Simulation summary

Task: estimate the r2SCAN+rVV10 result for an Al monomer on bare RuO2(110) (unreacted with the surface) (remark: this method missed its lab check; the slab's magnetism may be an artefact).
Answer: binding energy relative to the free atom (positive = bound) 4.95 eV

Q: What does LDA give for perovskite-phase BaZrO3 with 2 nitrogen substituted for oxygen and 1 oxygen vacancy for every 8 formula units (lowest arrangement found, stress-free, space group P1, pseudocubic axes a ≤ b ≤ c, single domain at 0 K and fixed strain) (remark: the same calculation in r2SCAN+rVV10 missed its lab check; functionals disagree on whether it's polar; the cell is polar, so this may be a frozen ferroelectric's response)?
A: The average static dielectric constant is 41.8, the static k-value in the a direction is 41.4, the static dielectric constant along b is 41.0 and the c-axis static κ is 43.0.

Q: What does PBEsol give for the band of the rock of CH3 bonded to N (the 4th highest in wavenumber of 4 such; 3 modes per cell) at the reacting site after the step Hf-O-H* + SiH(NMe2)3 → Hf-O-SiH(NMe2)2* + HNMe2 (earlier: HfCl4 binds at O-H and loses Cl as HCl, then H2O replaces the grafted group's Cl with OH, releasing HCl (three times)) on α-cristobalite SiO2(101) slab bearing 4.9 single silanols (≡Si-OH) per square nanometer of surface (1.6 nm² cell) (remark: not checked against measurements; the product may have lower forms; rough, from few k-points)?
A: The integrated IR absorption intensity per cell, summed over both in-plane polarisations is 1.4 km/mol.

Q: What does HSE06 give for a Mn-on-Zr substitution in monoclinic zirconia (charge -2, spin 5/2, about C1 symmetry, nucleus: O with 2 Zr at 1.98 to 2.01 Å and 1 Mn at 2.24 Å, 2.24 Å from the atom with the most spin)?
A: The oxygen-17 hyperfine interaction tensor eigenvalue closest to zero is -5.23 MHz, the oxygen-17 hyperfine interaction tensor eigenvalue with the middle absolute value is -5.48 MHz, the oxygen-17 hyperfine interaction tensor eigenvalue farthest from zero is -9.25 MHz and the core correction A1c to the ¹⁷O Fermi-contact hyperfine coupling is 0.71 MHz.

Q: What does rev-vdW-DF2//r2SCAN+rVV10 give for the reaction HF(g) → HF(surface, split or whole) on GaN(0001), with NH2 on three in four of the top Ga atoms and NH3 on the rest, after adsorbing 1.0 HF per nm² (1.05 nm² cell) (remark: not checked against measurements; the polar slab has an unscreened field)?
A: The coverage-averaged reaction energy, 0 → this coverage is -1.55 eV.

Task: estimate the PBEsol on r2SCAN geometries result for a recoiling S atom in WS2 (2H polytype, bonded to 3 W, 168-atom cell at 0 K, at r2SCAN+rVV10's lattice, kicked about 3° off [11-20], 47° from pointing at a bonded neighbour, on a line that passes 0.2 Å from the S atom 3.2 Å ahead, one trajectory after a recoil of 24.8 eV) (remark: not checked against measurements).
Answer: stored energy of the relaxed damage 6.04 eV

Q: What does HSE06 give for an Os-on-Mg substitution in B1 magnesium oxide (charge +2, spin 1, about D4h symmetry, nucleus: O with 1 Os at 1.98 Å and 5 Mg at 2.17 to 2.30 Å, 1.98 Å from the atom with the most spin, mean of 2 alike)?
A: The oxygen-17 hyperfine interaction tensor eigenvalue closest to zero is 7.87 MHz, the oxygen-17 hyperfine interaction tensor eigenvalue with the middle absolute value is -11.2 MHz, the oxygen-17 hyperfine interaction tensor eigenvalue farthest from zero is -11.2 MHz and the core correction A1c to the ¹⁷O Fermi-contact hyperfine coupling is 8.54 MHz.

Q: What does rev-vdW-DF2 give for an ordered monolayer of the carboxylic acid C13H10O2 (R-COOH → RCOO* + ½ H2, R = biphenyl-4-yl) on bare Rh(111) (4.6 molecules per nm², 2 per cell) (remark: this kind of calculation missed its lab check; such changes were mostly too negative)?
A: The work function change upon coating is -1.95 eV.

Q: What does HSE06 give for a pair made of a Zr-on-Hf substitution and a N-on-O substitution in ferroelectric orthorhombic hafnium oxide (charge 0, spin 1/2, on the O site with 3 Hf at a mean 2.10 Å, about C1 symmetry, nucleus: Hf with 1 N at 2.10 Å and 6 O at 2.11 to 2.24 Å, 2.1 Å from the atom with the most spin) (remark: the electron may be partly the host's own)?
A: The spin density integrated over the atom's Voronoi cell is -0.002 electrons, the s-projected spin magnetization within the atom's PAW sphere is -0.001 electrons, the Np↑ − Np↓ in the atom's PAW sphere is -0.001 electrons and the d contribution to the site's PAW-sphere spin magnetisation is -0.005 electrons.

Task: estimate the rev-vdW-DF2 result for the band of the symmetric C-H stretch of CH3 bonded to three Ru (one mode per cell) at the reacting site after the step OMe* → O* + CH3* (earlier: OMe is adsorbed alone) on bare Ru(0001) surface (1.0 nm² cell) (remark: the product may have lower forms).
Answer: ⟨d⟩ of the stretching bonds 1.125 Å

Q: What does r2SCAN+rVV10 on rescaled r2SCAN geometries give for the bound vacancy–chlorine pair in hexagonal Hf (hafnium) (P63/mmc) (remark: not checked against measurements)?
A: The log10 of the vacancy-to-host-atom ratio at which half of the chlorine is trapped at 100 °C is -16.7, the log10 of the vacancy-to-host-atom ratio at which half of the chlorine is trapped at 400 °C is -9.8 and the log10 of the vacancy-to-host-atom ratio at which half of the chlorine is trapped at 800 °C is -6.6.

Q: What does r2SCAN give for O interstitial in amorphous In-Zn-O (In:Zn = 1:5) (at a site where it rests at charge 0 as a peroxide ion, with O bonded to In at 2.16 Å, In at 2.21 Å, and O bonded to Zn at 1.97 Å, Zn at 2.00 Å) (remark: a learned potential made the glass; not checked against measurements, and a related check on crystals missed; the RPA puts such levels lower in energy; one site in one model; includes a lasting rearrangement of the glass)?
A: The transition level (0/2−) below Ec is 0.77 eV.

Task: estimate the r2SCAN on HSE06 geometries result for a Bi-on-Ti substitution in anatase titanium dioxide (charge 0, spin 1/2, about D2d symmetry, nucleus: Ti with 6 O at 1.89 to 2.04 Å, 3.85 Å from the atom with the most spin, mean of 4 alike) (remark: this charge is never the stable one; in a test radical the isotropic part was over 25% off the all-electron value).
Answer: isotropic hyperfine parameter a for ⁴⁷Ti 0.24 MHz and ⁴⁷Ti anisotropic hyperfine coupling b (A∥ = a + 2b) 0.47 MHz

Task: estimate the r2SCAN result for a Ga atom (bonded to 5 O; 3.35 Å from the defect) at an O vacancy holding one H (charge -1; as H on metal; the missing O was bonded to 1 Ga and 3 Zn; nearest metals Zn at 1.7 Å, Zn at 1.9 Å, Ga at 2.2 Å, Zn at 2.6 Å and Ga at 3.2 Å) in amorphous Ga-Zn oxide (Ga:Zn = 1:1) (remark: not checked against measurements; a learned potential made the glass; metals trap two of the electrons; without the cell's charged background, about 0.2 eV higher per unit of positive charge; with the core hole its sign may differ).
Answer: Ga 1s binding energy shift in the initial-state approximation, relative to the Ga mean in the pristine film -0.15 eV and Ga 1s binding energy shift without final-state effects, relative to the same atom in the absence of the defect -0.12 eV

Q: What does rev-vdW-DF2 give for an ordered monolayer of the thiol C11H24OS (R-SH → RS* + ½ H2, R = 11-hydroxyundecyl) on pristine Au(111) (3.92 molecules per nm², 2 per cell) (remark: this kind of calculation missed its lab check; without the metal adatoms that real thiolates bind; without the herringbone reconstruction)?
A: The coating thickness t (highest atom of the surface before coating to highest atom of the monolayer, H ignored) is 12.4 Å.

Task: estimate the r2SCAN + T-matrix and Boltzmann transport result for a substitutional W impurity in cubic diamond (carbon) (charge -1, 1 unpaired electron, no free-carrier scattering) (remark: this method missed its lab check on dopants that give free carriers; leaves out scattering by the defect's spin or reorientation; rough, as its electronic state depends on the k-points; the force constants are rough).
Answer: lattice thermal conductivity at 300 K for a defect concentration of 1 × 10¹⁷ cm⁻³ 2310 W m⁻¹ K⁻¹, lattice thermal conductivity at 300 K for a defect concentration of 1 × 10¹⁸ cm⁻³ 2110 W m⁻¹ K⁻¹, κph (T = 300 K, n_def = 1 × 10¹⁹ cm⁻³) 1300 W m⁻¹ K⁻¹ and lattice contribution to the thermal conductivity at 300 K with 1 × 10²⁰ defects per cm³ 372 W m⁻¹ K⁻¹

Q: What does HSE06 give for Ga on In's site next to interstitial F in bixbyite In2O3 (Ia-3) (charge 0, spin 1/2, on the In site with 6 O at a mean 2.18 Å, about C1 symmetry, nucleus: Ga with 6 O at 1.93 to 2.12 Å, part of the defect, 1.95 Å from the atom with the most spin)?
A: The nuclear quadrupole coupling constant (NQCC) of gallium-69 is -20.5 MHz, the EFG asymmetry parameter η is 0.59, the spin density integrated over the atom's Voronoi cell is -0.009 electrons, the s-projected spin magnetization within the atom's PAW sphere is -0.005 electrons, the Np↑ − Np↓ in the atom's PAW sphere is -0.008 electrons and the d contribution to the site's PAW-sphere spin magnetisation is 0.001 electrons.

Task: estimate the PW6B95-D3(BJ)//ωB97X-D3(BJ) result for gas-phase abstraction from Sn(CH3)4 by CF3 to form Sn(CH2)(CH3)3 and CHF3.
Answer: ΔH of reaction at 298 K -8.3 kJ/mol

Task: estimate the HSE06 result for a pair made of a substitutional C impurity and a substitutional C impurity in germanium-I (net spin 0 μB at charge 0 and 1 μB at charge -1) (remark: a lower electronic state was found; the pair isn't bound at some charges; one vibration describes it poorly; from an extrapolated curve; such values missed their lab check).
Answer: HR factor, q = -1, starting at the q = 0 geometry 66

Task: estimate the transition-state theory with Eckart tunneling on ωB97M-V//ωB97X-D3(BJ) result for Al(N(CH3)2)3 + H → Al(CH3NCH2)(N(CH3)2)2 + H2 in the gas phase.
Answer: log10(k∞/cm³ molecule⁻¹ s⁻¹) at 100 °C -11.9, log10(k∞/cm³ molecule⁻¹ s⁻¹) at 200 °C -11.6, log10(k∞/cm³ molecule⁻¹ s⁻¹) at 300 °C -11.3 and log10(k∞/cm³ molecule⁻¹ s⁻¹) at 400 °C -11.0

Task: estimate the r2SCAN result for S on As's site at the As core of the Frank partial of vacancy type in GaAs (F-43m) (Burgers vector 1/3⟨111⟩, line along ⟨110⟩, fault plane (111), lowest core structure found, one defect per 16.0 Å of line).
Answer: nearest-neighbor distance of S at the dislocation core, charge state +1 2.34 Å, Löwdin atomic charge of S at the dislocation core (defect charge state +1) -0.17 e, lowest-energy site to core center distance (q = +1) 4.4 Å and excess Voronoi volume of its most stable site in the clean dislocation core, for charge state +1 -2.9 %

Q: What does dielectric-dependent range-separated hybrid r2SCAN give for NO-substituted 1T-HfS2 single layer, NO on the S sublattice, free-standing (remark: such values missed their lab check)?
A: The acceptor level (0/−) above Ev is 1.03 eV, the acceptor level (0/−) below Ec is 2.02 eV and the vacuum-referenced (0/-1) charge transition level is -6.46 eV.

Task: estimate the RPBE result for orthorhombic CaAg2 (Imma).
Answer: cell length a 4.8135 Å, lattice parameter b 7.4494 Å and cell length c 8.3482 Å
Measurements on it find a = 4.68, b = 7.26, c = 8.14 Å (diffraction, on the paper's own axes).

Task: estimate the r2SCAN molecular dynamics result for one impact of a neutral 50 eV Ar atom on hydroxylated α-Al2O3(0001) with 15.3 bridging OH per nm² (incident along the normal, on a line that passes 1.44 Å from H 0.8 Å above the top and 0.95 Å from O at the top, slab at 0 K, depths below the host's highest atom, negative above it) (remark: one trajectory, not a mean).
Answer: projectile depth at 25.1 fs -0.11 Å, projectile depth at 32 fs 0.54 Å, projectile depth at 114.1 fs 1.12 Å, projectile depth at 177.3 fs -0.69 Å, projectile depth at 211.5 fs -1.89 Å and projectile depth at 260.9 fs -3.72 Å

Task: estimate the PBE0-D3(BJ)/SMD//B3LYP-D4 result for the reaction of H3O⁺(aq) with the SiO2 model cluster Si(OSiH3)2F-OSiH3 that hydrolyzes the Si–O bond (3 further explicit waters, etchant at 1 mol/L, associative path) (remark: this method missed its lab check; the change with temperature is unreliable; probably too high, as the hydronium must stay beside the bond).
Answer: base-10 logarithm of the per-bond Eyring rate in s⁻¹ at 80 °C and an etchant concentration of 1 mol L⁻¹ -2.3 and base-10 logarithm of the per-bond Eyring rate in s⁻¹ at 160 °C and an etchant concentration of 1 mol L⁻¹ -1.5

Q: What does HSE06 ΔSCF on r2SCAN+rVV10 geometries give for a Cl atom (bonded to 2 Zn of the surface) of reacted SiHCl3 (split into Cl2HSi (on O) and Cl (on Zn)) on fluorinated hexagonal (wurtzite) ZnO(10-10) with a surface F density of 11.9 nm⁻² (coverage 0.75 per nm²) (remark: not checked against measurements; the surface is metastable, as it has a lower form; other products may be lower)?
A: The Cl 2p3/2 binding energy shift relative to Cl bonded to Si in gas-phase SiHCl3 is -0.84 eV.

Q: What does r2SCAN give for an In atom (with a share of the trapped electrons; neighbours O at 2.06, 2.14 and 2.17 Å; nearest metal In at 2.84 Å; 1.57 Å from the defect) at an O vacancy with one H 4.2 Å away (charge -1; as H on metal; the missing O was bonded to 2 In and 1 Zn; the metals nearest to the vacant site are In at 1.6 Å, In at 1.8 Å, Zn at 2.2 Å, Zn at 2.6 Å and In at 3.4 Å) in low-density a-InGaZnO4 model with ρ = 5.24 g·cm⁻³ (remark: not checked against measurements; a learned potential made the glass; metals trap two of the electrons, and in HSE06 such forms are almost never as stable as charge +1; without the cell's charged background, about 0.2 eV higher per unit of positive charge; with the core hole its sign may differ)?
A: The In 1s binding energy shift in the initial-state approximation, relative to the In mean in the pristine film is 0.14 eV and the In 1s binding energy shift without final-state effects, relative to the same atom in the absence of the defect is 0.38 eV.

Q: What does r2SCAN+rVV10 give for the reaction La-O + CH3OH → La-OCH3 + H-O of one molecule with one La-O bond in amorphous La2Si2O7 (at one 2.16 Å bond picked for a low transition state and for a low product, with the attacked La bonded to 6 O, and the leaving O to 3 La at angles of 127° and 138° to the bond, at the transition state) (remark: a learned potential made the glass; other bonds change too; the attacked bond doesn't fully break)?
A: The attacked-La Bader charge is 2.20 e, the Bader charge of the leaving oxygen is -1.33 e, the Bader charge of the oxygen from the molecule is -1.22 e and the Bader charge q(H) of the transferred atom is 0.59 e.

Q: What does RPBE give for a regular Si-N bond near the interface of nitrided SiO2 on the polar faces of 4H-SiC (1.6 Å into the amorphous SiO2 from interface 1, the Si face, (0001), of 4H-SiC against nitrided SiO2, total charge 0, reaction: Si-N + HF → Si-F + H-N) (remark: one path at one site in one model; may include a change elsewhere in the stack; not checked against measurements)?
A: The forward barrier height is 1.35 eV, the reverse barrier is 1.17 eV and the EFS − EIS is 0.19 eV.

Task: estimate the ωB97X-D3(BJ) result for the gas-phase ligand-exchange reaction RhF6 + BCl3 → RhClF5 + BCl2F.
Answer: r(Rh–F) of the reacting bond in the first reactant 1.81 Å, first-reactant Mayer bond order for the Rh–F bond that undergoes reaction 0.90, Hirshfeld charge of Rh in the first reactant 1.05 e, second reactant's reacting B–Cl bond length 1.74 Å, Mayer bond order of the second reactant's reacting boron–chlorine bond 1.33 and Hirshfeld charge on B in the second reactant 0.16 e

Task: estimate the r2SCAN result for a Zn atom (bonded to 4 O; 3.65 Å from the defect) at interstitial H (charge -1; as H on metal; nearest metals Zn at 1.7 Å, Zn at 1.8 Å, Zn at 1.9 Å, Zn at 2.6 Å and Zn at 3.3 Å) in amorphous Ga-Zn oxide (Ga:Zn = 1:2) (remark: such values missed their lab check; a learned potential made the glass; usually not the lowest form at this charge).
Answer: ⁶⁷Zn C_Q 23.6 MHz and EFG asymmetry parameter η 0.38

Task: estimate the RPBE result for N diffusion along the Σ11 (113)[1-10] symmetric tilt grain boundary in fcc Ir (remark: the same calculation in r2SCAN missed its lab check).
Answer: activation energy for diffusion along [1-10] (including any defect formation energy) 1.05 eV, activation energy for diffusion along [33-2] (including any defect formation energy) 1.32 eV, change in diffusion activation energy from bulk to boundary (direction of lowest activation energy) -0.96 eV and segregation-corrected activation energy difference, Qgb + E_seg − Q_bulk (easiest direction) -1.39 eV